Simulation summary

At the PBEsol0 level, PbCdSeTe (space group R3m) (+1.6% uniaxial strain along [0001], other dimensions held) shows a computed minimum direct band gap of 1.772 eV.

At the HSE06 level, TiZr2HfO8 (space group Cm) shows a computed minimum direct band gap of 4.594 eV.

According to HSE06, AlZnScO4 (space group R3m) ((0001) plane strained biaxially by -2.4%) has a computed minimum direct band gap of 5.096 eV.

According to GW (G0W0@LDA), GeZrO4 (space group Cmmm) (-1% uniaxial strain along [010]) has a computed minimum direct band gap of 3.137 eV.

At the HSE06 level, WHfO5 (space group Pmc21) shows a computed minimum direct band gap of 2.015 eV.

According to GGA-PBE, K2PtCl6-type TiK2Cl6 has a computed minimum direct band gap of 2.126 eV.

At the HSE06@PBE level, AlGaAsSb (space group R3m) shows a computed minimum direct band gap of 1.052 eV.

According to revPBE, Ta2LaRbO7 (space group P4/mmm) ((110)-plane biaxial strain: +3%, cell clamped out of plane) has a computed minimum direct band gap of 2.522 eV.

According to HSE06, 1T-HfSe2 has a computed minimum direct band gap of 2.189 eV. In experiments on HfSe2 (P-3m1), the smallest direct gap is 2.02 eV (1T, reflectivity).

At the PBEsol0 level, GaN shows a computed minimum direct band gap of 3.407 eV. As measured, it has a band gap of 3.45 eV (hexagonal).

According to HSE06@PBE, Cd2MgS3 (space group P63mc) ((10-10)-plane biaxial strain: +2%, cell clamped out of plane) has a computed minimum direct band gap of 2.394 eV.

At the r²SCAN level, ZnCa2As2 (space group I4/mmm) shows a computed minimum direct band gap of 1.202 eV.